Relaxed structures from a DFT study of Gd on Al's site in AlSb (F-43m)

They can include metastable forms and reference structures, such as a clean host or a free molecule. Learned potentials proposed many of the starting structures, and made any amorphous part.

A periodic cell (Al63GdSb64, charge -2, atomic moments summing to 0.8 μB), relaxed in r2SCAN+rVV10:
128
Lattice="-12.3163 0 12.3163 0 12.3163 12.3163 -12.3163 12.3163 0" pbc="T T T"
Al -6.141 3.087 3.086
Al -9.234 6.181 3.082
Sb -4.609 4.638 4.632
Sb -7.687 7.719 4.628
Sb -10.772 10.788 4.585
Sb -13.857 13.868 4.597
Al -0.01 6.091 6.1
Al -12.329 12.306 6.124
Al -6.203 12.306 6.114
Al -9.25 15.371 6.123
Al -9.229 3.087 6.175
Al -12.32 6.156 6.166
Al -6.144 6.183 6.173
Al -9.249 9.261 6.151
Al -15.383 15.39 6.154
Sb -7.683 4.638 7.707
Sb -10.772 7.702 7.697
Sb -4.599 7.723 7.717
Sb -13.86 10.771 7.687
Sb -7.692 10.773 7.712
Sb -10.788 13.841 7.687
Sb -16.936 13.858 7.694
Sb -13.861 16.938 7.709
Al -12.337 3.097 9.244
Al -12.323 9.232 9.235
Al -15.401 12.306 9.23
Al -9.236 12.322 9.242
Al -18.475 15.391 9.25
Al -12.31 15.39 9.237
Al -6.17 15.4 9.239
Al -9.225 18.449 9.236
Al -9.237 6.163 9.254
Al -6.123 9.267 9.273
Al -15.374 18.503 9.26
Sb -10.757 4.607 10.781
Sb -13.856 7.687 10.777
Sb -7.685 7.709 10.778
Sb -16.942 10.77 10.771
Sb -10.774 10.771 10.781
Sb -4.624 10.831 10.82
Sb -13.854 13.844 10.776
Sb -20.028 13.87 10.777
Sb -7.696 13.858 10.791
Sb -16.922 16.937 10.774
Sb -10.773 16.927 10.79
Sb -13.825 20.001 10.81
Gd -1.352 10.948 10.964
Al -15.391 3.096 12.293
Al -12.322 6.125 12.311
Al -6.219 6.088 12.306
Al -18.467 6.157 12.312
Al -15.395 9.234 12.31
Al -9.232 9.233 12.329
Al -18.503 12.306 12.303
Al -12.307 12.316 12.323
Al -15.393 15.388 12.322
Al -9.226 15.401 12.327
Al -12.292 18.478 12.34
Al -6.153 12.338 12.351
Al -21.682 15.263 12.383
Al -15.473 21.487 12.489
Sb -23.36 13.608 13.588
Sb -16.942 13.84 13.846
Sb -20.076 16.863 13.824
Sb -13.853 4.606 13.874
Sb -16.935 7.702 13.86
Sb -10.782 7.683 13.851
Sb -20.042 10.788 13.861
Sb -13.849 10.774 13.859
Sb -7.7 10.787 13.866
Sb -10.768 13.861 13.864
Sb -4.601 13.873 13.869
Sb -13.842 16.927 13.859
Sb -7.689 16.947 13.87
Sb -17.027 19.918 13.889
Sb -10.769 20.037 13.862
Sb -13.856 23.111 13.941
Al -21.688 12.405 15.258
Al -24.565 15.264 15.264
Al -15.378 6.163 15.395
Al -12.303 9.234 15.4
Al -6.18 9.228 15.407
Al -18.479 9.261 15.384
Al -15.389 12.322 15.399
Al -9.226 12.321 15.408
Al -18.508 15.37 15.383
Al -12.305 15.401 15.407
Al -21.57 18.427 15.381
Al -15.397 18.447 15.408
Al -12.354 21.544 15.408
Al -15.413 24.605 15.417
Sb -13.854 7.71 16.947
Sb -16.92 10.773 16.942
Sb -10.767 10.787 16.935
Sb -20.069 13.814 16.879
Sb -13.84 13.859 16.939
Sb -7.687 13.871 16.945
Sb -23.127 16.864 16.874
Sb -16.954 16.908 16.922
Sb -10.762 16.948 16.943
Sb -20.034 19.985 16.918
Sb -13.861 19.988 16.948
Sb -16.959 23.084 16.947
Al -9.227 9.23 18.457
Al -15.36 9.267 18.51
Al -12.279 12.34 18.483
Al -15.392 15.402 18.466
Al -18.483 18.457 18.466
Al -15.405 21.54 18.469
Al -18.474 24.626 18.476
Sb -17 13.877 19.949
Sb -23.063 19.921 19.927
Sb -13.814 10.833 20.007
Sb -10.761 13.875 20.035
Sb -20.029 16.909 19.994
Sb -13.855 16.941 20.004
Sb -16.942 20 20.006
Sb -20.003 23.085 19.993
Al -15.414 12.515 21.534
Al -15.4 18.465 21.55
Al -24.455 21.498 21.483
Al -18.479 21.54 21.544
Al -21.527 24.609 21.54
Sb -16.948 16.94 23.091
Sb -20.001 19.99 23.088
Sb -23.006 23.124 23.1
Sb -13.775 13.938 23.173
Al -21.539 21.548 24.595

A periodic cell (Al63GdSb64, charge -1, atomic moments summing to 0.4 μB), relaxed in r2SCAN+rVV10:
128
Lattice="-12.3163 0 12.3163 0 12.3163 12.3163 -12.3163 12.3163 0" pbc="T T T"
Al -6.153 3.099 3.089
Al -9.236 6.185 3.082
Al -12.335 9.231 3.117
Sb -4.611 4.643 4.629
Sb -7.69 7.721 4.628
Sb -10.767 10.799 4.6
Sb -13.861 13.862 4.597
Al -0.014 6.073 6.078
Al -12.333 12.311 6.135
Al -6.205 12.3 6.111
Al -9.248 15.367 6.123
Al -9.229 3.098 6.168
Al -3.074 3.078 6.153
Al -12.322 6.164 6.165
Al -6.148 6.183 6.168
Al -9.249 9.258 6.157
Sb -7.687 4.643 7.707
Sb -10.779 7.706 7.701
Sb -4.604 7.73 7.713
Sb -13.865 10.779 7.693
Sb -7.696 10.777 7.713
Sb -10.787 13.846 7.691
Sb -16.941 13.86 7.692
Sb -13.861 16.944 7.709
Al -12.317 3.134 9.223
Al -15.397 6.162 9.237
Al -12.324 9.244 9.237
Al -15.4 12.32 9.232
Al -9.24 12.324 9.245
Al -18.479 15.394 9.243
Al -12.31 15.397 9.235
Al -6.165 15.394 9.241
Al -9.206 18.443 9.236
Al -9.237 6.172 9.252
Al -3.062 6.201 9.255
Al -6.132 9.265 9.265
Sb -10.752 4.617 10.788
Sb -13.856 7.702 10.78
Sb -7.686 7.715 10.781
Sb -16.938 10.779 10.767
Sb -10.777 10.779 10.786
Sb -4.615 10.814 10.829
Sb -20.034 13.863 10.774
Sb -13.855 13.862 10.776
Sb -7.698 13.859 10.793
Sb -16.923 16.944 10.773
Sb -10.781 16.947 10.781
Sb -13.832 20.091 10.798
Gd -1.288 11.061 11.033
Al -15.413 3.131 12.315
Al -12.324 6.137 12.309
Al -6.238 6.074 12.302
Al -18.469 6.164 12.313
Al -21.518 9.23 12.298
Al -15.397 9.244 12.312
Al -9.239 9.236 12.329
Al -18.496 12.31 12.3
Al -12.313 12.325 12.321
Al -15.397 15.396 12.323
Al -9.233 15.413 12.327
Al -12.3 18.506 12.332
Al -6.16 12.339 12.363
Al -21.69 15.252 12.379
Al -15.534 21.49 12.519
Sb -23.366 13.589 13.582
Sb -16.94 13.844 13.846
Sb -20.084 16.847 13.825
Sb -13.846 4.615 13.879
Sb -16.933 7.705 13.856
Sb -10.781 7.683 13.852
Sb -20.031 10.797 13.865
Sb -13.847 10.779 13.857
Sb -7.706 10.784 13.869
Sb -10.773 13.87 13.861
Sb -4.61 13.884 13.87
Sb -13.851 16.946 13.851
Sb -7.695 16.957 13.865
Sb -17.05 19.886 13.907
Sb -10.772 20.05 13.863
Sb -13.893 23.074 13.964
Al -21.686 12.405 15.261
Al -24.57 15.251 15.257
Al -15.38 6.171 15.397
Al -12.303 9.236 15.395
Al -6.191 9.224 15.411
Al -18.475 9.258 15.386
Al -15.386 12.324 15.395
Al -9.23 12.33 15.405
Al -18.506 15.366 15.384
Al -12.306 15.413 15.402
Al -21.573 18.418 15.375
Al -15.396 18.445 15.425
Al -15.441 24.615 15.427
Sb -13.851 7.715 16.948
Sb -16.918 10.778 16.939
Sb -10.764 10.784 16.929
Sb -20.067 13.812 16.88
Sb -13.84 13.859 16.938
Sb -7.693 13.877 16.942
Sb -23.125 16.847 16.863
Sb -16.954 16.901 16.928
Sb -10.767 16.957 16.941
Sb -20.034 19.97 16.914
Sb -16.97 23.079 16.949
Sb -13.864 19.999 16.952
Al -9.219 9.224 18.442
Al -15.366 9.266 18.504
Al -12.27 12.338 18.477
Al -6.163 12.315 18.471
Al -15.391 15.396 18.469
Al -18.48 18.455 18.468
Al -15.408 21.548 18.476
Sb -17 13.866 19.949
Sb -23.039 19.884 19.896
Sb -13.801 10.812 20.026
Sb -10.763 13.883 20.027
Sb -20.021 16.899 19.992
Sb -13.863 16.951 19.998
Sb -16.944 20.001 20.006
Sb -20 23.08 19.982
Al -24.426 21.483 21.418
Al -15.415 12.51 21.54
Al -18.473 21.548 21.543
Al -21.523 24.614 21.513
Sb -13.808 14.015 23.14
Sb -16.953 16.951 23.086
Sb -19.998 19.999 23.085
Sb -22.991 23.074 23.06

A periodic cell (Al63GdSb64, charge +1, atomic moments summing to 0.5 μB), relaxed in r2SCAN+rVV10:
128
Lattice="-12.3163 0 12.3163 0 12.3163 12.3163 -12.3163 12.3163 0" pbc="T T T"
Al -3.106 3.093 0.011
Al -6.129 6.133 0.004
Al -6.163 3.098 3.085
Al -9.232 6.172 3.083
Al -3.071 6.152 3.083
Al -9.25 12.306 3.065
Al -12.322 15.343 3.052
Al -3.176 0.052 3.186
Al -12.307 9.166 3.178
Sb -4.614 4.624 4.628
Sb -7.69 7.701 4.627
Sb -10.77 10.77 4.64
Sb -13.856 13.862 4.655
Al -0.001 6.112 6.115
Al -6.179 12.283 6.137
Al -9.24 15.371 6.149
Al -6.156 0.036 6.158
Al -9.231 3.097 6.153
Al -12.31 6.132 6.187
Al -6.149 6.165 6.167
Al -15.396 9.238 6.177
Al -9.235 9.224 6.178
Al -12.317 12.308 6.176
Al -15.39 15.416 6.179
Sb -7.688 4.624 7.701
Sb -10.778 7.685 7.714
Sb -4.611 7.712 7.704
Sb -13.854 10.768 7.716
Sb -7.702 10.767 7.715
Sb -16.925 13.865 7.707
Sb -10.778 13.851 7.71
Sb -13.854 16.952 7.717
Al -9.129 0.052 9.141
Al -9.232 6.152 9.245
Al -18.455 9.238 9.236
Al -15.387 12.325 9.245
Al -9.243 12.312 9.249
Al -18.453 15.417 9.241
Al -12.313 15.405 9.244
Al -6.164 15.377 9.229
Al -3.061 6.199 9.255
Al -12.313 9.227 9.251
Al -6.151 9.241 9.255
Sb -10.77 4.6 10.774
Sb -13.851 7.676 10.781
Sb -7.7 7.692 10.784
Sb -16.915 10.767 10.778
Sb -10.777 10.768 10.79
Sb -4.612 10.792 10.79
Sb -19.976 13.863 10.777
Sb -13.847 13.86 10.785
Sb -7.705 13.854 10.784
Sb -10.773 16.947 10.779
Sb -16.915 16.951 10.778
Sb -13.833 20.061 10.798
Gd -12.447 24.213 12.185
Al -12.316 6.132 12.316
Al -6.2 6.112 12.315
Al -21.455 9.166 12.326
Al -15.381 9.227 12.319
Al -9.241 9.226 12.323
Al -18.456 12.308 12.315
Al -12.309 12.32 12.324
Al -6.169 12.317 12.325
Al -21.579 15.344 12.309
Al -15.388 15.404 12.318
Al -9.235 15.409 12.32
Al -12.312 18.489 12.319
Al -15.468 21.505 12.346
Sb -23.127 13.798 13.818
Sb -20.05 16.875 13.85
Sb -13.857 4.6 13.862
Sb -16.919 7.685 13.854
Sb -10.779 7.676 13.853
Sb -19.992 10.77 13.861
Sb -13.842 10.768 13.855
Sb -7.711 10.773 13.86
Sb -16.922 13.852 13.853
Sb -10.774 13.867 13.859
Sb -4.64 13.865 13.864
Sb -13.853 16.947 13.858
Sb -7.696 16.945 13.859
Sb -17.001 19.949 13.87
Sb -10.775 20.03 13.858
Sb -14.136 22.861 14.189
Al -18.454 9.224 15.397
Al -12.309 9.226 15.391
Al -6.18 9.229 15.397
Al -15.384 12.312 15.39
Al -9.235 12.328 15.396
Al -18.483 15.371 15.392
Al -12.313 15.409 15.397
Al -21.566 18.44 15.383
Al -15.408 18.466 15.404
Sb -13.848 7.692 16.93
Sb -16.918 10.766 16.931
Sb -10.772 10.773 16.921
Sb -20.025 13.824 16.922
Sb -13.849 13.854 16.927
Sb -7.7 13.871 16.932
Sb -23.099 16.875 16.9
Sb -16.946 16.909 16.932
Sb -10.773 16.944 16.934
Sb -20.024 19.976 16.922
Sb -13.874 19.95 16.997
Sb -16.985 23.069 16.979
Al -15.375 9.24 18.48
Al -9.233 9.229 18.45
Al -12.307 12.317 18.463
Al -15.404 15.376 18.469
Al -18.474 18.464 18.473
Sb -23.077 19.949 19.946
Sb -13.841 10.792 20.02
Sb -16.973 13.835 19.977
Sb -10.768 13.864 19.992
Sb -20.016 16.91 20.001
Sb -13.863 16.915 20.007
Sb -16.929 19.989 20.02
Sb -19.969 23.07 19.963
Al -15.422 12.342 21.526
Al -12.305 15.408 21.526
Al -21.544 18.466 21.539
Al -24.601 21.505 21.479
Al -15.388 18.456 21.56
Sb -22.76 22.86 22.812
Sb -13.938 13.963 23.012
Sb -16.942 16.916 23.085
Sb -19.952 19.95 23.074

A periodic cell (Al26GdSb27, charge +1, net moment 1 μB), relaxed in HSE06:
54
Lattice="9.2372 0 -9.2372 0 9.2372 -9.2372 9.2372 9.2372 0" pbc="T T T"
Al 12.214 12.219 -18.457
Sb 10.625 10.569 -17.091
Sb 13.761 13.767 -16.93
Sb 16.53 16.722 -16.477
Al 9.257 12.217 -15.498
Al 12.27 9.266 -15.442
Al 15.379 12.32 -15.38
Al 9.237 6.146 -15.249
Sb 10.782 13.768 -13.952
Sb 13.827 10.761 -13.884
Sb 13.852 16.927 -13.859
Sb 10.789 7.743 -13.812
Sb 7.724 10.87 -13.784
Sb 16.923 13.802 -13.79
Al 9.236 3.056 -12.263
Al 6.184 6.175 -12.289
Al 12.31 6.181 -12.276
Al 9.238 9.269 -12.282
Al 15.391 9.293 -12.319
Al 12.33 12.321 -12.333
Sb 11.236 16.719 -11.181
Sb 10.777 4.614 -10.758
Sb 7.713 7.719 -10.76
Sb 13.851 7.749 -10.759
Sb 10.778 10.831 -10.765
Sb 13.92 13.802 -10.788
Sb 16.969 10.741 -10.737
Sb 4.693 10.871 -10.749
Sb 7.763 14.011 -10.711
Gd 9.065 17.655 -9.411
Al 6.208 3.058 -9.234
Al 3.224 6.145 -9.232
Al 15.262 6.137 -9.182
Al 9.241 6.157 -9.232
Al 6.193 9.269 -9.233
Al 12.299 9.275 -9.223
Al 9.254 12.369 -9.22
Sb 7.718 4.615 -7.695
Sb 4.664 7.742 -7.683
Sb 10.768 7.723 -7.706
Sb 7.711 10.831 -7.694
Sb 13.802 10.87 -7.705
Sb 10.749 13.99 -7.722
Al 3.067 3.211 -6.167
Al 6.2 6.181 -6.16
Al 12.29 6.161 -6.186
Al 9.252 9.275 -6.173
Al 6.047 0.223 -6.031
Sb 10.769 10.868 -4.668
Sb 4.632 4.699 -4.604
Sb 7.717 7.75 -4.619
Al 3.208 0.223 -3.187
Al 9.295 6.136 -3.212
Al 6.198 3.225 -3.039

A periodic cell (Al26GdSb27), relaxed in HSE06 with forces of up to 0.11 eV/Å left:
54
Lattice="9.2372 0 -9.2372 0 9.2372 -9.2372 9.2372 9.2372 0" pbc="T T T"
Al 12.147 12.144 -18.431
Al 15.311 15.324 -18.281
Sb 10.427 10.457 -17.285
Sb 13.723 13.728 -16.938
Sb 16.85 16.851 -16.685
Al 12.137 9.309 -15.575
Al 9.281 12.145 -15.564
Al 15.385 12.321 -15.394
Al 12.313 15.381 -15.398
Al 9.277 6.127 -15.297
Al 6.133 9.28 -15.298
Sb 13.727 10.783 -13.985
Sb 10.772 13.732 -13.986
Sb 13.857 16.921 -13.853
Sb 10.817 7.74 -13.834
Sb 7.73 10.827 -13.819
Sb 16.927 13.848 -13.844
Al 15.326 9.451 -12.385
Al 9.432 15.328 -12.397
Al 9.281 3.162 -12.327
Al 6.175 6.167 -12.298
Al 12.372 6.217 -12.273
Al 9.25 9.25 -12.297
Al 3.175 9.281 -12.339
Al 12.317 12.321 -12.328
Al 6.206 12.388 -12.268
Sb 11.024 16.855 -10.855
Sb 7.713 7.712 -10.761
Sb 10.794 10.797 -10.755
Sb 16.879 10.999 -10.828
Sb 13.866 13.849 -10.784
Sb 10.826 4.656 -10.745
Sb 13.954 7.763 -10.718
Sb 4.656 10.827 -10.744
Sb 7.762 13.964 -10.712
Al 6.144 3.164 -9.191
Al 3.176 6.128 -9.195
Al 9.253 6.174 -9.221
Al 6.178 9.25 -9.223
Al 12.35 9.284 -9.191
Al 9.284 12.347 -9.191
Sb 4.641 7.741 -7.657
Sb 10.793 7.724 -7.682
Sb 7.72 10.797 -7.68
Sb 13.888 10.819 -7.653
Sb 10.817 13.891 -7.656
Sb 7.73 4.656 -7.647
Al 3.122 3.122 -6.114
Al 6.202 6.218 -6.101
Al 9.284 9.284 -6.124
Sb 4.662 4.675 -4.575
Sb 10.82 10.819 -4.583
Sb 7.757 7.764 -4.52
Gd 8.245 8.206 -0.988

A periodic cell (Al26GdSb27, charge -1, net moment 1 μB), relaxed in HSE06:
54
Lattice="9.2372 0 -9.2372 0 9.2372 -9.2372 9.2372 9.2372 0" pbc="T T T"
Al 12.163 12.155 -18.43
Al 15.268 15.345 -18.255
Sb 10.469 10.492 -17.244
Sb 13.745 13.703 -16.919
Sb 16.921 16.934 -16.818
Al 9.28 12.156 -15.551
Al 12.17 9.341 -15.542
Al 15.406 12.301 -15.367
Al 12.323 15.359 -15.394
Al 9.237 6.172 -15.342
Al 6.142 9.235 -15.347
Sb 10.798 13.702 -13.974
Sb 13.79 10.748 -13.926
Sb 13.851 16.918 -13.857
Sb 10.807 7.741 -13.849
Sb 7.709 10.808 -13.838
Sb 16.941 13.857 -13.841
Al 9.465 15.335 -12.438
Al 9.257 3.139 -12.295
Al 6.171 6.165 -12.303
Al 12.352 6.228 -12.275
Al 3.125 9.234 -12.324
Al 9.248 9.253 -12.305
Al 15.401 9.458 -12.3
Al 12.348 12.3 -12.312
Al 6.195 12.373 -12.279
Sb 10.827 4.651 -10.755
Sb 7.713 7.708 -10.76
Sb 4.639 10.808 -10.763
Sb 13.869 13.857 -10.771
Sb 10.887 16.933 -10.784
Sb 13.877 7.766 -10.7
Sb 10.793 10.791 -10.748
Sb 17.031 10.935 -10.68
Sb 7.746 13.944 -10.732
Al 6.173 3.136 -9.217
Al 3.131 6.17 -9.234
Al 9.253 6.16 -9.218
Al 6.172 9.254 -9.223
Al 12.338 9.277 -9.166
Al 9.28 12.354 -9.197
Sb 4.626 7.741 -7.666
Sb 10.8 7.705 -7.674
Sb 7.733 10.789 -7.679
Sb 13.886 10.83 -7.652
Sb 10.809 13.909 -7.663
Sb 7.714 4.65 -7.646
Al 3.114 3.134 -6.117
Al 6.199 6.23 -6.117
Al 9.309 9.273 -6.13
Sb 4.658 4.69 -4.576
Sb 7.78 7.761 -4.584
Sb 10.819 10.828 -4.58
Gd 7.957 7.98 -1.273

A periodic cell (Al26GdSb27, charge -2, net moment 2 μB), relaxed in HSE06:
54
Lattice="9.2372 0 -9.2372 0 9.2372 -9.2372 9.2372 9.2372 0" pbc="T T T"
Al 12.181 12.18 -18.415
Al 15.332 15.348 -18.285
Sb 10.483 10.516 -17.231
Sb 13.763 13.753 -16.93
Sb 16.954 16.976 -16.839
Al 12.178 9.343 -15.536
Al 9.297 12.18 -15.533
Al 9.218 6.176 -15.362
Al 6.165 9.227 -15.352
Al 15.399 12.319 -15.377
Al 12.322 15.379 -15.384
Sb 10.803 7.732 -13.857
Sb 13.788 10.767 -13.924
Sb 10.774 13.755 -13.944
Sb 7.709 10.819 -13.843
Sb 16.95 13.854 -13.836
Sb 13.858 16.928 -13.848
Al 9.434 15.359 -12.369
Al 9.243 3.115 -12.277
Al 6.173 6.162 -12.301
Al 12.359 6.239 -12.265
Al 3.125 9.231 -12.3
Al 9.253 9.261 -12.311
Al 15.407 9.479 -12.306
Al 12.333 12.319 -12.315
Al 6.205 12.373 -12.27
Sb 10.825 4.652 -10.759
Sb 7.715 7.714 -10.759
Sb 4.639 10.821 -10.761
Sb 13.873 13.854 -10.763
Sb 13.874 7.792 -10.704
Sb 10.799 10.794 -10.744
Sb 7.761 13.864 -10.708
Sb 10.873 16.99 -10.743
Sb 17.067 10.875 -10.644
Al 3.114 6.178 -9.254
Al 6.193 3.113 -9.233
Al 9.258 6.164 -9.214
Al 6.169 9.262 -9.218
Al 12.344 9.279 -9.177
Al 9.291 12.341 -9.185
Sb 4.622 7.732 -7.67
Sb 10.801 7.72 -7.671
Sb 7.736 10.794 -7.671
Sb 13.895 10.826 -7.651
Sb 10.818 13.904 -7.657
Sb 7.712 4.649 -7.65
Al 3.126 3.134 -6.111
Al 6.209 6.237 -6.114
Al 9.303 9.279 -6.123
Sb 4.668 4.693 -4.568
Sb 7.768 7.794 -4.6
Sb 10.827 10.828 -4.573
Gd 7.901 7.893 -1.334

A periodic cell (Al26GdSb27, charge +1, net moment 1 μB), relaxed in HSE06:
54
Lattice="9.2372 0 -9.2372 0 9.2372 -9.2372 9.2372 9.2372 0" pbc="T T T"
Sb 10.676 10.639 -17.039
Sb 13.775 13.783 -16.925
Sb 16.511 16.72 -16.49
Al 12.292 9.27 -15.418
Al 15.383 12.322 -15.38
Al 9.222 6.146 -15.256
Sb 13.844 10.77 -13.865
Sb 10.784 13.781 -13.936
Sb 13.851 16.93 -13.855
Sb 10.778 7.744 -13.821
Sb 7.716 10.865 -13.786
Sb 16.923 13.798 -13.783
Al 9.233 3.046 -12.255
Al 6.179 6.17 -12.289
Al 12.303 6.184 -12.289
Al 9.231 9.267 -12.284
Al 15.399 9.283 -12.307
Al 12.328 12.321 -12.327
Sb 11.222 16.714 -11.198
Sb 10.774 4.621 -10.766
Sb 7.709 7.713 -10.761
Sb 13.838 7.747 -10.766
Sb 10.774 10.826 -10.767
Sb 4.688 10.868 -10.752
Sb 13.924 13.796 -10.783
Sb 16.984 10.716 -10.718
Sb 7.751 13.998 -10.72
Gd 9.162 17.693 -9.312
Al 6.212 3.046 -9.232
Al 12.238 3.015 -9.228
Al 3.215 6.144 -9.243
Al 15.263 6.14 -9.203
Al 9.238 6.156 -9.232
Al 6.189 9.267 -9.237
Al 12.294 9.27 -9.224
Al 9.244 12.362 -9.228
Sb 7.706 4.62 -7.694
Sb 4.654 7.743 -7.69
Sb 10.766 7.718 -7.705
Sb 7.706 10.826 -7.695
Sb 13.791 10.87 -7.707
Sb 10.734 13.993 -7.734
Al 9.246 3.01 -6.235
Al 3.054 3.216 -6.176
Al 6.185 6.183 -6.163
Al 12.291 6.163 -6.181
Al 9.248 9.27 -6.175
Al 6.039 0.222 -6.034
Sb 10.763 10.869 -4.674
Sb 4.622 4.693 -4.61
Sb 7.708 7.747 -4.629
Al 3.2 0.224 -3.189
Al 9.271 6.137 -3.209
Al 6.19 3.218 -3.045

A periodic cell (Al26GdSb27, charge +2), relaxed in HSE06:
54
Lattice="9.2372 0 -9.2372 0 9.2372 -9.2372 9.2372 9.2372 0" pbc="T T T"
Sb 10.607 10.477 -17.106
Sb 13.754 13.719 -16.95
Sb 16.346 16.825 -16.366
Al 9.243 12.158 -15.519
Al 12.282 9.257 -15.431
Al 15.367 12.295 -15.379
Al 9.139 6.203 -15.206
Sb 10.76 13.722 -13.959
Sb 13.847 10.728 -13.863
Sb 13.848 16.773 -13.867
Sb 10.766 7.754 -13.808
Sb 16.933 13.724 -13.768
Sb 7.71 10.906 -13.725
Al 12.257 6.159 -12.278
Al 9.226 9.266 -12.262
Al 15.41 9.253 -12.298
Al 12.331 12.296 -12.346
Al 6.228 6.093 -12.244
Sb 11.341 16.828 -11.361
Sb 10.754 4.548 -10.77
Sb 7.721 7.692 -10.753
Sb 13.79 7.747 -10.783
Sb 4.753 10.909 -10.759
Sb 10.748 10.86 -10.763
Sb 13.939 13.726 -10.778
Sb 7.779 14.142 -10.694
Sb 17.078 10.487 -10.628
Al 3.265 6.206 -9.33
Al 15.499 12.169 -9.257
Gd 9.219 17.278 -9.253
Al 9.229 6.091 -9.244
Al 15.191 6.194 -9.161
Al 6.215 9.266 -9.245
Al 12.247 9.263 -9.243
Al 2.954 12.159 -9.232
Al 9.229 12.425 -9.244
Sb 10.672 14.155 -7.801
Sb 7.705 4.548 -7.717
Sb 10.739 7.69 -7.736
Sb 4.67 7.754 -7.704
Sb 7.714 10.859 -7.723
Sb 13.701 10.915 -7.731
Al 3.006 3.339 -6.228
Al 12.23 6.086 -6.246
Al 6.199 6.16 -6.212
Al 9.235 9.263 -6.224
Al 5.925 0.4 -5.95
Sb 10.749 10.91 -4.766
Sb 7.693 7.748 -4.679
Sb 4.608 4.74 -4.628
Al 3.296 0.396 -3.307
Al 9.316 6.195 -3.28
Al 6.206 3.331 -3.031
Al 9.215 12.163 -2.973

A periodic cell (Al26GdSb27, charge -4), relaxed in HSE06 with forces of up to 0.11 eV/Å left:
54
Lattice="9.2372 0 -9.2372 0 9.2372 -9.2372 9.2372 9.2372 0" pbc="T T T"
Al 12.195 12.189 -18.416
Al 15.337 15.369 -18.32
Sb 10.49 10.529 -17.229
Sb 13.782 13.776 -16.941
Sb 16.991 17.004 -16.891
Al 12.183 9.347 -15.529
Al 9.296 12.187 -15.523
Al 6.179 9.2 -15.375
Al 12.325 15.377 -15.375
Al 18.435 15.411 -15.389
Sb 10.8 7.716 -13.867
Sb 13.797 10.774 -13.916
Sb 10.758 13.779 -13.924
Sb 7.701 10.818 -13.845
Sb 16.947 13.859 -13.841
Sb 13.861 16.931 -13.845
Al 9.401 15.384 -12.363
Al 9.224 3.09 -12.283
Al 6.171 6.162 -12.296
Al 12.368 6.244 -12.252
Al 3.109 9.213 -12.287
Al 9.262 9.262 -12.313
Al 15.404 9.471 -12.303
Al 12.317 12.312 -12.312
Al 6.237 12.385 -12.239
Sb 10.818 4.64 -10.774
Sb 7.724 7.709 -10.75
Sb 4.643 10.822 -10.768
Sb 13.855 13.861 -10.759
Sb 13.84 7.845 -10.705
Sb 10.802 10.789 -10.723
Sb 7.784 13.84 -10.661
Sb 10.82 17.034 -10.713
Sb 17.088 10.846 -10.628
Al 6.186 3.087 -9.262
Al 12.314 15.424 -9.275
Al 9.266 6.148 -9.207
Al 6.17 9.262 -9.207
Al 12.345 9.263 -9.164
Al 9.303 12.338 -9.177
Sb 7.695 4.634 -7.659
Sb 4.609 7.718 -7.672
Sb 10.81 7.709 -7.665
Sb 7.764 10.785 -7.667
Sb 13.895 10.827 -7.644
Sb 10.835 13.888 -7.641
Al 6.169 12.31 -6.155
Al 3.155 3.138 -6.089
Al 6.221 6.24 -6.107
Al 9.323 9.26 -6.119
Sb 7.761 7.851 -4.638
Sb 10.84 10.835 -4.578
Sb 4.693 4.696 -4.545
Gd 7.828 7.851 -1.41

A periodic cell (Al26GdSb27, charge -3, net moment 1 μB), relaxed in HSE06:
54
Lattice="9.2372 0 -9.2372 0 9.2372 -9.2372 9.2372 9.2372 0" pbc="T T T"
Al 12.188 12.182 -18.419
Al 15.284 15.395 -18.289
Sb 10.502 10.521 -17.214
Sb 13.78 13.746 -16.932
Sb 16.973 16.989 -16.877
Al 12.2 9.35 -15.515
Al 9.292 12.18 -15.529
Al 9.21 6.187 -15.374
Al 12.332 15.363 -15.386
Al 15.4 18.448 -15.378
Sb 10.803 7.73 -13.856
Sb 13.82 10.768 -13.897
Sb 10.79 13.738 -13.94
Sb 13.854 16.935 -13.853
Sb 7.696 10.811 -13.848
Sb 16.953 13.864 -13.839
Al 9.443 15.369 -12.409
Al 9.228 3.101 -12.28
Al 6.168 6.167 -12.304
Al 12.358 6.244 -12.251
Al 3.096 9.211 -12.299
Al 9.254 9.265 -12.312
Al 15.419 9.458 -12.274
Al 12.342 12.303 -12.302
Al 6.218 12.384 -12.258
Sb 10.818 4.641 -10.769
Sb 7.719 7.713 -10.755
Sb 4.633 10.814 -10.774
Sb 13.868 13.865 -10.76
Sb 13.819 7.821 -10.677
Sb 10.798 10.789 -10.729
Sb 7.781 13.896 -10.713
Sb 10.822 16.989 -10.732
Sb 17.11 10.875 -10.605
Al 6.188 3.095 -9.252
Al 3.098 6.189 -9.262
Al 9.26 6.149 -9.21
Al 6.167 9.265 -9.217
Al 9.286 12.352 -9.197
Al 12.333 9.274 -9.147
Sb 7.7 4.636 -7.659
Sb 4.623 7.729 -7.667
Sb 10.804 7.703 -7.664
Sb 7.752 10.79 -7.674
Sb 10.817 13.903 -7.655
Sb 13.887 10.838 -7.647
Al 3.134 3.142 -6.098
Al 6.224 6.24 -6.109
Al 9.323 9.265 -6.128
Al 6.177 12.308 -6.137
Sb 4.675 4.709 -4.557
Sb 7.811 7.795 -4.629
Sb 10.825 10.834 -4.579
Gd 7.829 7.871 -1.394
